- ordered Mg0.5Cd0.25Zn0.25O (P3m1): DFT (PBE) lattice constant a 3.368 Å, lattice constant c 10.90 Å, density 4.506 g/cm³, mean distance to the nearest neighbour 2.015 Å, shortest distance from Cd to its first shell of neighbours 2.171 Å, longest distance from Cd to its first shell of neighbours 2.256 Å
- Mg7V (I4/mmm), under biaxial strain of -2.4% in the (110) plane: DFT (PBE) volume 21.1 Å³/atom
- CdZn5SeTe5 (P3m1): WC (remark: doubtful: it includes the strain energy of another functional's geometry) formation energy -0.41 eV/atom
- ordered Hf0.5Ti0.5O2 (P21/c): DFT (PBEsol) energy relative to the P4/mmm structure -137.3 meV/atom
- LuTaO4 (P-4m2): MACE-MPA-0 (machine-learned potential) volume 11.2 Å³/atom [measured: LuTaO4 (P2/c): volume 11.92 Å³/atom (diffraction)]
- NbPF (Cmmm): DFT (PBEsol) formation energy -1.17 eV/atom
- copper peroxide (Fd-3m): DFT (PBEsol) magnetic moment 0.00 μB/atom
- Fe2PtNi5 (Pmm2): PET-OMat-S (machine-learned potential) formation energy -0.12 eV/atom
- MnBiS2Cl (C2/m): SevenNet-0 (machine-learned potential) (remark: without LO-TO splitting) highest zone-center phonon 274 cm-1
- MnCoPtNi (Pmmm), under biaxial strain of +1.5% in the (001) plane: DFT-LDA (remark: doubtful) energy relative to the unstrained cell 5.630 meV/atom, mean in-plane stress, positive in tension 5.323 GPa
- PbSi4C5 (R3m): WC (remark: doubtful: it includes the strain energy of another functional's geometry) formation energy 0.26 eV/atom
- Sn3Sb5 (P4mm): DFT (PBE) density 6.586 g/cm³, mean distance to the nearest neighbour 2.916 Å, lattice constant a 6.102 Å, lattice constant c 6.534 Å, mean distance from the Sn site to its 6 nearest neighbours 3.145 Å